Simulation summary

[r²SCAN-L] trigonal GeSi₂C₃ [P3m1, No. 156]: computed electronic band gap = 1.8 eV
[PET-OMat-S (machine-learned potential)] triclinic InScZnSSe₃ [P1, No. 1]: formation energy per atom = -0.9 eV/atom
[MACE-MPA-0 (machine-learned potential)] Ni8N [Fm-3m]: longitudinal sound speed in the polycrystalline material = 6.232 km/s, aggregate shear-wave velocity V_S = 3.131 km/s, Debye temperature Θ_D from the average sound velocity = 479.5 K
[RPA@r²SCAN] trigonal Sn₂S₃ (tin sesquisulfide) [P-3m1, No. 164] (remark: doubtful: it includes the strain energy of another functional's geometry): formation energy per atom = -0.5 eV/atom [observed: Sn2S3 (Pnma): formation enthalpy -254.5 kJ/mol, or -0.5275 eV/atom (powder, 298 K, Knudsen effusion mass loss)]
[HSE06 hybrid DFT] tetragonal Bi₂O₂Se (bismuth oxyselenide) [I4/mmm, No. 139], +2% biaxial strain in the (100) plane: wavenumber of the lowest-lying optical phonon at the Brillouin zone centre (negative if imaginary) = -46.25 cm⁻¹
[v2-sregTM] SiGe2 [P-3m1]: computed direct band gap = 0.935 eV
[HSE06 hybrid DFT] B7P2As3Sb2 [R3m]: computed direct band gap = 2.085 eV
[MS2] LiPbF3 [R3m] (remark: doubtful: it includes the strain energy of another functional's geometry): formation energy per atom = -2.4 eV/atom
[GFN1-xTB (tight binding)] orthorhombic Al₄NAs₃ [Amm2, No. 38], +3% biaxial strain in the (010) plane, other dimensions held (remark: doubtful: it relaxed to a cell whose proportions differ from the given one's by over 8%): E(ε) − E(0) = 10.57 meV/atom, mean biaxial stress (tension positive) = 2.812 GPa
[r2SCAN meta-GGA] orthorhombic InBP₂ [Pmc2₁, No. 26]: D_calc = 4.393 g/cm^3, mean nearest-neighbor separation = 2.136 Å, cell length a = 3.562 Å, unit-cell edge length b = 6.564 Å, lattice constant c = 6.066 Å, avg. NN distance at the In site (4 neighbors) = 2.512 Å
[r2SCAN meta-GGA] orthorhombic ordered ZnS₀.₅Se₀.₅ [Pmc2₁, No. 26]: V/N = 21 Å³/atom
[revTPSS] hexagonal ordered GaSe₀.₇₅S₀.₂₅ [P6₃mc, No. 186]: harmonic mean of the directional hole effective masses = 0.342 m_e
[EAM (force field)] rhombohedral Al₂AgNi [R3m, No. 160]: c44 = 32.55 GPa, polycrystalline Poisson's ratio ν (Hill average) = 0.348, longitudinal sound speed in the polycrystalline material = 5.127 km/s, aggregate shear-wave velocity V_S = 2.475 km/s, Debye temperature Θ_D from the average sound velocity = 332.2 K
[r2SCAN meta-GGA] rhombohedral ordered Mg₀.₂₅Cd₀.₇₅S₀.₅Se₀.₅ [R3m, No. 160], at 3 GPa (remark: without LO-TO splitting): maximum zone-center phonon frequency (no LO-TO splitting) = 336 cm⁻¹
[DFT (PBEsol)] orthorhombic Al₂Ga₂N₃P [Pmm2, No. 25]: average DOS within approximately ±0.2 eV of the Fermi level = 0.042 states/eV per atom, G_VRH = 84.12 GPa, VRH Young's modulus = 212.9 GPa, polycrystalline Poisson's ratio ν (Hill average) = 0.266, hardness (Vickers, empirical estimate) = 12.70 GPa, longitudinal sound speed in the polycrystalline material = 7.807 km/s
[AM05] tetragonal Ag₂BaSiS₄ [I-42m, No. 121]: harmonic mean of the directional hole effective masses = 0.508 m_e